Q: What does HSE06+D3(BJ) give for HgSiNP (P3m1, trigonal) (+0.75% [11-20] uniaxial strain)?
A: The calculated smallest direct gap is 0.890 eV.

Q: What does DFT-PBE give for ordered Ge1.5Si1.5N4 (R3, rhombohedral) (+1% [0001] uniaxial strain)?
A: The electron effective mass is 0.33 electron masses.

Task: estimate the BLYP result for CaTiO3 (R3m).
Answer: electron effective mass 1.26 electron masses

Task: estimate the PBE0 result for ordered NdAl0.5Ga0.5O3 (R-3, rhombohedral) (under 15 GPa).
Answer: magnetic moment 0.60 μB per atom

Task: estimate the DFT-r2SCAN result for orthorhombic Ca3Mn2O7 (Cmc2_1, orthorhombic).
Answer: lattice constant a 19.39 Å, lattice constant b 5.248 Å, lattice constant c 5.252 Å, density 4.253 g/cm³, mean distance to the nearest neighbour 1.996 Å and shortest distance from Mn to its first shell of neighbours 1.885 Å
Experimentally, it has a = 19.418, b = 5.242, c = 5.235 Å (298 K, diffraction, on the paper's own axes).

Q: What does DFT-PBEsol give for L12 Fe3Ni (-1% [001] uniaxial strain)?
A: The density is 8.936 g/cm³, the mean distance to the nearest neighbour is 2.453 Å, the shortest distance from Ni to its first shell of neighbours is 2.453 Å, the longest distance from Ni to its first shell of neighbours is 2.470 Å and the mean transverse strain is 0.396 %.

Task: estimate the AM05 result for ordered CdS0.5Te0.5 (P3m1, trigonal) (+1% [11-20] uniaxial strain) (remark: doubtful: the gap is so narrow that the bands may be crossed or inverted).
Answer: calculated smallest direct gap 0.031 eV

Q: What does DFT-PBE give for a sheet of SnGePCl (+0.75% biaxial strain in its plane)?
A: The ionization energy is 5.54 eV.